Calculated properties

compound & symmetry & system & theory & remark & result & experiment \\
\hline
Li$_2$GaBSe$_4$ & I$\bar{4}$, No. 82 & on the lattice of Li2GaBS4 & HSE & - & calculated bandgap energy 2.85 eV & - \\
Ga$_3$P$_2$As & Imm2, No. 44 & - & LDA & - & ΔE$_f$ -0.36 eV/atom & - \\
BaAgSi$_3$ & I4mm, No. 107 & - & r²SCAN & - & electron-phonon resistivity at 300 K 21.9 μΩ·cm & - \\
Sr$_3$BAsO$_3$ & P6$_3$/mmc, No. 194 & on the lattice of Ca3BAsO3 & HSEsol & - & calculated minimum direct band gap 2.962 eV & - \\
Cd$_2$SePo & I$\bar{4}$2d, No. 122 & - & HSE & - & atomic volume 33.4 Å³ per atom & - \\
Ca$_4$ZnSe$_5$ & R$\bar{3}$m, No. 166 & - & MACE-MPA-0 (machine-learned potential) & - & atomic volume 25.1 Å³ per atom & - \\
WMn2Si & Fm-3m & - & N12-SX & - & density of states N(E) averaged over approximately E$_F$ ± 0.2 eV 0.093 states/eV per atom & - \\
Sn2Si3C3 & Pm & on the lattice of Ge2Si3C3 & PET-OMat-S (machine-learned potential) & - & frequency of the lowest Γ-point optical mode (negative values denote imaginary frequencies) 63.45 cm-1 & - \\
ordered In$_{0.125}$Ga$_{0.5}$Al$_{0.375}$P & R3m, No. 160 & - & r²SCAN & - & ρ$_{calc}$ 3.567 g cm⁻³; ⟨d$_{NN}$⟩ 2.372 Å; unit cell dimension a 3.901 Å; c-axis lattice parameter 76.56 Å; average P-site bond length (4 nearest neighbors) 2.391 Å & - \\
AgCNS & Pnnm, No. 58 & +1.5% biaxial strain in the (001) plane, other dimensions held & HSE & - & calculated bandgap energy 3.38 eV & AgCNS (C2/c): band gap 3.4 eV (powder, nanostructure, diffuse reflectance) \\
Ba$_2$MnCo$_3$Sb$_4$ & C222, No. 21 & - & GGA-PBEsol & - & atomic volume 22.5 Å³ per atom & - \\
TiAgF$_6$ & P$\bar{1}$, No. 2 & - & HSE & - & net spin moment 0.12 μB per atom & - \\
chalcopyrite magnesium silicon arsenide & - & - & GGA-PBEsol & without LO-TO splitting & highest Γ-point phonon frequency 389 cm-1 & - \\
Ta$_2$CuCS$_2$ & P3m1, No. 156 & - & PET-OMAD-S (machine-learned potential) & - & isotropic shear modulus μ (Hill approximation) 44.45 GPa; VRH-averaged elastic modulus E 122.0 GPa; elastic constant C$_{11}$ 229.6 GPa; elastic constant C$_{12}$ 90.12 GPa; elastic constant C$_{13}$ 136.4 GPa; elastic constant C$_{33}$ 286.8 GPa & - \\
MgPtCuSn & F$\bar{4}$3m, No. 216 & - & RPA@r²SCAN & - & ΔE$_f$ -0.45 eV/atom & - \\
monoclinic ZnHg2TeSSe & P21 & - & r²SCAN & doubtful: the gap is so narrow that the bands may be inverted & electron effective mass m* 0.03 m_0 & - \\